1. InAg7O4 (space group R-3m): DFT (PBE) calculated smallest direct gap 0.789 eV
2. HfO8Ti2Zr (space group Cm, #8), +3.38% shear deformation between [010] and [100]: WC calculated smallest direct gap 3.007 eV
3. MoO12W3 (space group Cm, #8), -1.2% uniaxial strain parallel to [100]: DFT (PBEsol) calculated smallest direct gap 0.986 eV
4. stannous sulfate (SnSO4), nanosheet, under an in-plane biaxial strain of +0.5%: HSE06@PBE calculated smallest direct gap 5.586 eV
5. Ga3InSSe3 (space group P3m1, #156), (0001) plane strained biaxially by -2.4%: HSE06@PBE calculated smallest direct gap 1.995 eV
6. Ga3AlSb4 (space group Amm2), +2% uniaxial strain along [010]: DFT (PBE) (remark: doubtful: the gap is so narrow that the bands may be crossed or inverted) calculated smallest direct gap 0.049 eV
7. WMoO6 (space group P4cc), at 7.5 GPa: HSE06@PBE calculated smallest direct gap 2.591 eV
8. β-NaFeO2-type magnesium silicon nitride, (100) plane strained biaxially by -2%: HSE06@PBE calculated smallest direct gap 6.126 eV [observed: MgSiN2 (Pna21): smallest direct gap 6.35 eV (film, optical transmittance)]
9. NaPO3 (space group R3m), on the lattice of AgPO3: rev-vdW-DF2 calculated smallest direct gap 3.055 eV
10. tetragonal platinum(II) sulfide, +3.6% shear deformation between [110] and [001]: r2SCAN meta-GGA calculated smallest direct gap 0.688 eV [observed: PtS (tetragonal, B17, P42/mmc): band gap 0.64 eV (polycrystal, thermal gap, p-type)]
11. O4SiSn (space group Cmmm, #65), external pressure of 2 GPa: HSE06 hybrid DFT calculated smallest direct gap 3.747 eV
12. GeSe, sheet, +0.75% uniaxial strain along a shortest lattice vector: HSE06 hybrid DFT calculated smallest direct gap 1.268 eV
13. ScLuO3 (space group P3m1): GW (G₀W₀@PBE) (remark: doubtful) calculated smallest direct gap 4.459 eV
14. anti-CdCl2-type cesium oxide (space group R-3m, #166), -2.25% biaxial (0001) strain at constant perpendicular cell length: HSE06@PBE calculated smallest direct gap 3.081 eV [observed: unstrained Cs2O (R-3m): smallest direct gap 2.2 eV (powder, 4.2 K, optical absorption)]
15. rock-salt strontium selenide (space group Fm-3m, #225): GW (G₀W₀@LDA) calculated smallest direct gap 3.974 eV [observed: smallest direct gap 4.47 eV (NaCl structure, 2 K, at X)]
16. cesium platinum iodide (Cs2PtI6) (space group Fm-3m, #225): LDA+SOC calculated smallest direct gap 0.502 eV [observed: optical gap 1.3 eV (powder, UV-vis-NIR with integrating sphere)]